PBE+rVV10L predicts that Ni2GeSi (P21/m) (remark: doubtful: it includes the strain energy of another functional's geometry) has a formation energy of -0.42 eV/atom.

DFT (PBE) predicts that orthorhombic Ti₅NiBPb₂ (Amm2, orthorhombic) (remark: doubtful: it includes the strain energy of another functional's geometry) has a formation energy of -0.14 eV/atom.

PET-MAD-S 1.6 (machine-learned potential) gives cubic sodium thioarsenate (I4̄3m, cubic) a formation energy of -0.95 eV/atom.

PET-MAD-S 1.6 (machine-learned potential) gives EuGe2-type CaSi2 (P-3m1) a formation energy of -0.41 eV/atom. When CaSi2 (6-layer polytype, R-3m) is measured, the formation enthalpy is -113.4 kJ/mol, or -0.3918 eV/atom (powder, 298 K, Knudsen effusion mass spectrometry and microbalance).

DFT (r2SCAN) predicts that Mg2BiSb3O12 (Cmm2) has a formation energy of -1.81 eV/atom.

TPSS predicts that trigonal ScGaS₃ (P3m1, trigonal) (remark: doubtful: it includes the strain energy of another functional's geometry) has a formation energy of -1.32 eV/atom.

PET-MAD-S 1.6 (machine-learned potential) predicts that a nanosheet of orthorhombic lead selenide (Cmcm, orthorhombic) (thickness 1 layer) (remark: doubtful: it includes the strain energy of another functional's geometry) has a formation energy of -0.59 eV/atom.

PBE+D3(BJ) gives rhombohedral BiSbSeTe₂ (R3m, rhombohedral) a formation energy of -0.24 eV/atom.

DFT (r2SCAN) predicts that a sheet of BiSb3O2S4 has a formation energy of -0.64 eV/atom.

r2SCAN+rVV10 gives a sheet of MoTe2 (P21/m) (1 layer) (remark: doubtful: it includes the strain energy of another functional's geometry) a formation energy of -0.20 eV/atom.

r2SCAN+D3(BJ) predicts that GaAl3As4 (Amm2) (remark: doubtful: it includes the strain energy of another functional's geometry) has a formation energy of -0.56 eV/atom.

BLYP predicts that triclinic InGaAl₂N₄ (P1, triclinic) (remark: doubtful: it includes the strain energy of another functional's geometry) has a formation energy of -0.93 eV/atom.

DFT (PBE) predicts that YSc3HfZrO10 (Cm) has a formation energy of -3.54 eV/atom.

PW91 predicts that hexagonal BaSrH₃NO₆ (P6̄, hexagonal) has a formation energy of -1.68 eV/atom.

DFT-LDA gives trigonal B₆P₅N (P31m, trigonal) (remark: doubtful: it includes the strain energy of another functional's geometry) a formation energy of -0.45 eV/atom.

PET-OMat-S (machine-learned potential) predicts that orthorhombic Al₄PN₂As (Amm2, orthorhombic) has a formation energy of -0.68 eV/atom.

DFT (PBEsol) predicts that α-cesium bifluoride has a formation energy of -2.33 eV/atom. Experiment gives CsHF2 (I4/mcm) a formation enthalpy of -923.9 kJ/mol, or -2.394 eV/atom (298.15 K, evaluated thermochemical table).

PET-OMat-S (machine-learned potential) predicts that Mn2FeCo3P3 (Amm2) has a formation energy of -0.60 eV/atom.

MS2 predicts that triclinic Rb₃AgAu₂C₆N₆ (P1̄, triclinic) (remark: doubtful: it includes the strain energy of another functional's geometry) has a formation energy of -0.02 eV/atom.

PET-OMat-S (machine-learned potential) predicts that rhombohedral TiSn₃S₈ (R3̄m, rhombohedral) has a formation energy of -0.56 eV/atom.

DFT-LDA gives a nanosheet of trigonal Hf₃SnSe₈ (P3̄m1, trigonal) (thickness 1 layer) a formation energy of -1.01 eV/atom.

DFT (PBEsol) gives monoclinic Rb₄PdPtC₄ (C2/m, monoclinic) a formation energy of 0.02 eV/atom.

DFT (PBE) gives rhombohedral TiGa₃O₆ (R3, rhombohedral) (remark: doubtful: it includes the strain energy of another functional's geometry) a formation energy of -2.01 eV/atom.

vdW-DF2 predicts that orthorhombic WGeSi (Cmmm, orthorhombic) (remark: doubtful: it includes the strain energy of another functional's geometry) has a formation energy of 0.39 eV/atom.